DFT results

Formula	Symmetry	Case	Theory	Remark	Result	experiment
Mn3BaO6	C2/m, #12	-	r²SCAN	-	largest spin moment on one atom 3.640 μB	-
MnO	Cm, #8	-	PBEsol	-	largest spin moment on one atom 4.034 μB	MnO (Fm-3m): ordered moment = 4.58 μB (for Mn)
ZnLa2MnO6	R-3	-	HSE06	-	largest spin moment on one atom 2.727 μB	-
Pt2RhCo5	P3m1, #156	-	PBEsol	doubtful	largest spin moment on one atom 1.813 μB	-
MnCuO2	P-1, #2	-	AM05	-	largest spin moment on one atom 3.047 μB	ordered moment = 3.03 μB (triclinic low-temperature crednerite (C-1 setting), for Mn, 4 K, neutron powder diffraction)
LiMnPO	Pmma	-	HSE06	-	largest spin moment on one atom 3.212 μB	-
PtNO2F6	Cmmm	at 6 GPa	HSE06+D3(BJ)	-	largest spin moment on one atom 0.562 μB	-
TaTiRuO6	P42nm, #102	(001) plane strained biaxially by -1.5%	HSE06	-	largest spin moment on one atom 0.850 μB	-
MnCaSb2	P4/nmm, #129	(001) plane strained biaxially by +3%	AM05+U+SOC	-	largest spin moment on one atom 4.424 μB; largest orbital moment on one atom, in size 0.018 μB	-
C16H24Br4CuN2	C2, #5	with the lattice vectors of C16H24Cl4CuN2	r2SCAN+D3(BJ)	-	largest spin moment on one atom 0.489 μB	-
V2GeO6	C2/m, #12	ferromagnetically ordered	HSE06	-	largest spin moment on one atom 0.984 μB	-
U3ReO12	Im-3m	-	PBEsol	-	largest spin moment on one atom 0.154 μB	-